First-principles data

## LiNbO2 (P63/mmc), Ni substituting for Nb, 1 in 8
BEEF-vdW results
substitution energy: 4.4 eV

## Mg3Y3IrPt2(10-10) slab (P-62m), 6.3 Å film
DFT-r2SCAN results
computed band gap: 0.0 eV

## Rb2Zn3S4 (Ibam), selenium atom occupying a sulfur lattice site, 1 in 16
r2SCAN+D3(BJ) results
substitution energy: 0.4 eV

## KMnO4 (potassium manganate(VII)) (Pnma)
HISS results
computed smallest direct gap: 4.108 eV

## Pd4Au5(110) slab (I4/mmm), 12.0 Å film
MS0 results
density of states within about 0.2 eV of the Fermi level: 0.750 states/eV per atom

## CdAs2 (cadmium diarsenide) (I4122), tungsten atom occupying a cadmium lattice site, 1 in 8
HSE12s results
computed widest gap near the Fermi level: 0.208 eV
computed gap between filled and empty levels: 0.208 eV
net spin moment of the cell: 2 μB
largest spin moment on one atom: 1.348 μB
expt.: undoped CdAs2 (I4122): band gap 0.99 eV (300 K, optical absorption)

## HfZr2NbS8 (C2/m)
MS1 results
density of states within about 0.4 eV of the Fermi level: 0.312 states/eV per atom

## TiNbFe4 (P-3m1), (10-10) surface, 8.1 Å film
DFT-PBEsol results
mean distance to the nearest neighbour: 2.416 Å
distance between the film's outermost nuclei: 6.785 Å
shortest distance between two atoms: 2.239 Å

## Cd4HgSeTe4(010) slab (Cm), 6.8 Å film
HLE16 results
electron affinity: 4.6 eV

## Na5BrI4 (I4/mmm)
DFT-PBEsol results
volume: 32 Å³/atom

## UCoAl (P-62m), silicon atom occupying an aluminum lattice site, 1 in 9
DFT (LDA) results
density of states within about 0.4 eV of the Fermi level: 1.702 states/eV per atom
spin polarisation near the Fermi level: 30.21 %
net spin moment of the cell: 8.177 μB
largest spin moment on one atom: 0.964 μB

## Bi2Sb2Se3Te3 (C2/m)
CAM-B3LYP results
computed widest gap near the Fermi level: 2.768 eV
computed gap between filled and empty levels: 2.768 eV

## YCu3Ga2 (Cmmm)
DFT-HSE06 results
density of states within about 0.4 eV of the Fermi level: 0.307 states/eV per atom

## Ca2Pt4Al3Si (P-4m2), tin atom occupying an aluminum lattice site (5-fold site), 1 in 12
r2SCAN+D3(BJ)-ATM results
density of states within about 0.4 eV of the Fermi level: 0.444 states/eV per atom

## InSbTe2 (R-3m)
SevenNet-l3i5 (machine-learned potential) results
formation energy: -0.2 eV/atom

## GeAs2, sheet
HISS results
computed widest gap near the Fermi level: 2.194 eV
computed gap between filled and empty levels: 2.194 eV